First-principles data

Crystal; Case; Method; Average volume per atom [A^3/atom]; experimental value
hexagonal close-packed titanium; biaxially strained by -1.2% in the (0001) plane; GGA-PBEsol; 16; unstrained Ti (P63/mmc): volume 17.64 Å³/atom (diffraction)